First-principles data

TlI-type AgCl (space group #63) by rev-vdW-DF2 -> volume per atom 20 Å^3/atom [observed: AgCl (Fm-3m): volume 21.33 Å³/atom (diffraction)]
CuPt-type AlInP2, +2.25% uniaxial strain along [11-20] by rev-vdW-DF2 -> volume per atom 24 Å^3/atom
β-Ge3N4 (space group #176) by PET-OMat-S+D3(BJ) (machine-learned potential) -> volume per atom 12 Å^3/atom
Sc2GaAl2P5 (space group Imm2) by SevenNet-0 (machine-learned potential) -> volume per atom 23 Å^3/atom
Pb2ZrBa3O9 (space group #164) by PBEsol -> volume per atom 15 Å^3/atom
Ti3MoS8 (space group P-6m2) by PBE+D3(BJ) -> volume per atom 18 Å^3/atom
AuInO (space group #67) by MACE-MPA-0 (machine-learned potential) -> volume per atom 22 Å^3/atom
Cd8Se3Te5 (space group #6), Pm order with 46% unlike pairs by r2SCAN -> volume per atom 33 Å^3/atom
double perovskite MoZnBa2O6, at 4 GPa by PBE -> volume per atom 13 Å^3/atom
Al2In4N3Sb3 (space group #8) by SevenNet-l3i5 (machine-learned potential) -> volume per atom 22 Å^3/atom
ZrS2 (space group #164) by vdW-DF-cx -> volume per atom 22 Å^3/atom
Lu4IrAuAg2 (space group R-3m) by PBEsol -> volume per atom 20 Å^3/atom
MoCSi (space group #107), -0.8% biaxial strain in the (001) plane by PET-OMat-S (machine-learned potential) -> volume per atom 12 Å^3/atom
TiHfN (space group #31), +1.2% uniaxial strain along [010] by MACE-MPA-0 (machine-learned potential) -> volume per atom 14 Å^3/atom
Cu2Fe2PAs (space group P4mm) by PBEsol -> volume per atom 12 Å^3/atom
Cs2IBr (space group #225), +0.8% biaxial strain in the (001) plane by PBE -> volume per atom 48 Å^3/atom
Mg3Sc (space group Pm-3m) by r2SCAN+rVV10 -> volume per atom 23 Å^3/atom
Pb2Ni3S2 (space group #166), +1% biaxial strain in the (0001) plane by r2SCAN -> volume per atom 18 Å^3/atom [observed: unstrained Pb2Ni3S2 (R-3m): volume 17.51 Å³/atom (diffraction)]
beta-SrSi2, -1.5% biaxial strain in the (110) plane by PBE -> volume per atom 22 Å^3/atom [observed: unstrained SrSi2 (I41/amd): volume 22.63 Å³/atom (diffraction)]
Sn2SrPbO6 (space group #187) by LAK -> volume per atom 15 Å^3/atom
La2MnAlO6 (space group P4/mmm) by PBEsol -> volume per atom 11 Å^3/atom
Hf2LaKO6 (space group #121) by LAK -> volume per atom 14 Å^3/atom
α-HgI2 (space group P42/nmc), +2.4% biaxial strain in the (001) plane by PBE+D3(BJ) -> volume per atom 41 Å^3/atom [observed: unstrained HgI2 (P42/nmc): volume 39.46 Å³/atom (diffraction)]
MoTiN2 (space group #187) by PBE -> volume per atom 10 Å^3/atom
ZrSi3O8 (space group P3) by r2SCAN -> volume per atom 18 Å^3/atom
FeLi2P2Se6 (space group #149) by PBE -> volume per atom 23 Å^3/atom
Ga2AlN3 (space group P3m1), +3% biaxial strain in the (0001) plane by PBEsol -> volume per atom 12 Å^3/atom
NbC (space group #194) by MS2 -> volume per atom 11 Å^3/atom [observed: NbC (Fm-3m): volume 11.16 Å³/atom (diffraction)]
GeSi2N4 (space group #6), -1.5% uniaxial strain along [010] by PET-OMAD-S (machine-learned potential) -> volume per atom 11 Å^3/atom
RuO2 (space group #205), at 6 GPa by r2SCAN -> volume per atom 9 Å^3/atom [observed: RuO2 (P42/mnm) at ambient pressure: volume 10.46 Å³/atom (diffraction)]
NiAs-type TiS, +2.25% biaxial strain in the (0001) plane by LDA -> volume per atom 14 Å^3/atom [observed: unstrained TiS (P63/mmc): volume 15.18 Å³/atom (diffraction)]
GeTiO4 (space group #187) by PBEsol -> volume per atom 23 Å^3/atom